DFT results

| crystal | symmetry | observed | method | remark | computed energy gap [eV] |
|---|---|---|---|---|---|
| SrInPuBr6 | P-31c | - | HSE06 | - | 2.7 |
| Sb2(PO4)3 | #148 | - | HSE06 | - | 1.2 |
| Cu13MnGe3S16 | #218 | - | HSE06 | - | 0.0 |
| ordered Ba0.75Sr0.25S | #123 | - | HSE06 | - | 3.1 |
| Ba4TiP4 | #137 | - | r2SCAN+rVV10 | - | 0.9 |
| Na2BaAu4 | #139 | - | r²SCAN | - | 0.0 |
| CaFe6Ga6 | #71 | - | r²SCAN | - | 0.0 |
| SrCu3Hf4O12 | Im-3 | - | HSE06 | - | 3.8 |
| BaAgSn2Se6 | C2/c | - | r2SCAN+rVV10 | - | 0.0 |
| Rb2Nd2PaS6 | #12 | - | HSE06 | 4f levels left out | 1.9 |
| EuAuAs | #194 | band gap 0 eV (metallic, no gap) | HSE06 | - | 0.0 |
| ZnFeRhO4 | #74 | - | GW (G0W0@r2SCAN) | - | 1.9 |